| Formula | Symmetry | System | experiment | Method | Remark | Result |
|---|---|---|---|---|---|---|
| CuSnSb2 | I-42d | - | - | GGA-PBEsol | - | mean atomic volume 29.0 Å³ per atom |
| hexagonal gallium phosphide | - | Fe on the Ga site (Fe_{Ga}), 1/18 substitution | GaP (P63mc): band gap 2.19 eV (nanostructure, film, 10 K, photoluminescence excitation) | WC | doubtful: the moment doesn't fit the electron count, so bands are partly filled on this k-mesh | theoretical max. energy gap near EF 0.322 eV; theoretical highest occupied to lowest unoccupied eigenvalue gap 0.000 eV |
| MgCdHf2Pt3 | Pm | - | - | r²SCAN | - | mean atomic volume 18.8 Å³ per atom |
| (100) TaPd2 surface | Immm | slab thickness = 4.3 Å | - | r²SCAN | - | WF 4.54 eV |